Calculated properties

With MACE-MPA-0 (machine-learned potential), we obtain for rhombohedral Zn2CdBeS4 (R3m, rhombohedral) an average volume per atom of 20.1 Å³ per atom.
Calculations on monoclinic MoPAs (C2/m, monoclinic) with PBEsol yield an average volume per atom of 15.3 Å³ per atom.
With PBEsol, we obtain for MnPb2 (I4/mcm) (remark: not the ground state) an average volume per atom of 22.4 Å³ per atom.
With SevenNet-l3i5 (machine-learned potential), we obtain for monoclinic Ga2In2PSb3 (Cm, monoclinic) (external pressure of 1.5 GPa) an average volume per atom of 29.4 Å³ per atom.
With PET-MAD-S 1.6+D3(BJ) (machine-learned potential), we obtain for hexagonal LaFrS2 (P63/mmc, hexagonal) an average volume per atom of 32.9 Å³ per atom.
With rVV10, we obtain for orthorhombic Zr2SeS (Imma, orthorhombic) an average volume per atom of 20.0 Å³ per atom.
With r²SCAN, we obtain for tetragonal CdMgTe2 (P-4m2, tetragonal) an average volume per atom of 34.5 Å³ per atom.
Calculations on tetragonal CuNa2PS4 (I-4, tetragonal) with HSE06 yield an average volume per atom of 21.4 Å³ per atom.
Calculations on rhombohedral HgMgS2 (R-3m, rhombohedral) with SevenNet-0 (machine-learned potential) yield an average volume per atom of 24.8 Å³ per atom.
Calculations on tetragonal Al6CuCa (P4/mmm, tetragonal) with GAM yield an average volume per atom of 17.8 Å³ per atom.
With MACE-MPA-0 (machine-learned potential), we obtain for monoclinic AgCu2Gd3O6 (C2/m, monoclinic) an average volume per atom of 16.8 Å³ per atom.
With r²SCAN, we obtain for monoclinic Al2GaInSb2As2 (Cm, monoclinic) an average volume per atom of 22.2 Å³ per atom.
Calculations on Sc2YAlN4 (P3m1) with SevenNet-0 (machine-learned potential) yield an average volume per atom of 14.2 Å³ per atom.
With SevenNet-l3i5 (machine-learned potential), we obtain for tetragonal InPt2Mg (I4/mmm, tetragonal) (+1.5% isotropic strain within the (001) plane) an average volume per atom of 17.0 Å³ per atom.
Calculations on cubic SnGa2In (Fm-3m, cubic) with r²SCAN yield an average volume per atom of 22.8 Å³ per atom.
With TPSS, we obtain for orthorhombic CuSn (Cmcm, orthorhombic) an average volume per atom of 18.1 Å³ per atom. Experimentally, CuSn (P63/mmc) has a volume of 19.33 Å³/atom (diffraction).
Calculations on alpha-O with HSE06+D3(BJ) yield an average volume per atom of 21.0 Å³ per atom.
Calculations on monoclinic GaIn5Te4 (C2/m, monoclinic) with PBEsol yield an average volume per atom of 28.7 Å³ per atom.
With PET-OMAD-S+D3(BJ) (machine-learned potential), we obtain for trigonal AlGa5P6 (P3m1, trigonal) an average volume per atom of 19.6 Å³ per atom.
Calculations on Sc2Co3Al (R-3m) with PBEsol yield an average volume per atom of 13.7 Å³ per atom.
With r2SCAN+D3(BJ), we obtain for hexagonal SnInSb (P63mc, hexagonal) (uniaxially strained by -1.2% along [0001]) an average volume per atom of 29.1 Å³ per atom.
With HSE06, we obtain for rock-salt TaC (Fm-3m) (-0.5% biaxial strain in the (110) plane) an average volume per atom of 10.9 Å³ per atom. Experiment gives unstrained TaC (Fm-3m) a volume of 11.04 Å³/atom (diffraction).
Calculations on rhombohedral Al2Ga5PAs6 (R3m, rhombohedral) with PBEsol yield an average volume per atom of 22.3 Å³ per atom.
With HSEsol, we obtain for tetragonal Zn2FeZr3 (P4/mmm, tetragonal) an average volume per atom of 17.6 Å³ per atom.
With PBEsol, we obtain for trigonal Ti3SbGa2N2 (P3m1, trigonal) an average volume per atom of 15.1 Å³ per atom.
With mBEEF, we obtain for cubic Cd3Te2Cl2 (I213, cubic) an average volume per atom of 32.0 Å³ per atom.
With PBEsol, we obtain for Ru2Ir (P-6m2) an average volume per atom of 13.6 Å³ per atom.
Calculations on tetragonal Al2InZr (I-4m2, tetragonal) with SCAN yield an average volume per atom of 18.8 Å³ per atom.
Calculations on rhombohedral Cd2YSbO6 (R3, rhombohedral) with SevenNet-0 (machine-learned potential) yield an average volume per atom of 13.7 Å³ per atom.
With PET-OMat-S (machine-learned potential), we obtain for NiTa2O6 (C2/m) an average volume per atom of 12.5 Å³ per atom. Measurements on NiTa2O6 (P42/mnm) find a volume of 11.33 Å³/atom (diffraction).
With HSE06, we obtain for hexagonal BiBeNa (P63/mmc, hexagonal) an average volume per atom of 24.7 Å³ per atom.
With LDA, we obtain for B2 RuV (Pm-3m, cubic) an average volume per atom of 12.8 Å³ per atom. Experimentally, RuV (Pm-3m) has a volume of 13.50 Å³/atom (diffraction).